First-principles data

| crystal | symmetry | case | method | mean atomic volume [A^3/atom] | expt. |
|---|---|---|---|---|---|
| Cd2Zn3STe4 | R3m | - | Stillinger-Weber (force field) | 28.4 | - |
| C40 TiSi2 | P6222 | +1% biaxial strain in the (10-10) plane | DFT-HSE06 | 14.1 | unstrained TiSi2 (Fddd): volume 14.14 Å³/atom (diffraction) |
| zinc telluride | F-43m | - | HISS | 28.5 | volume 28.22 Å³/atom (diffraction) |
| TeAsI | P3m1 | - | r²SCAN+D3(BJ) | 31.9 | - |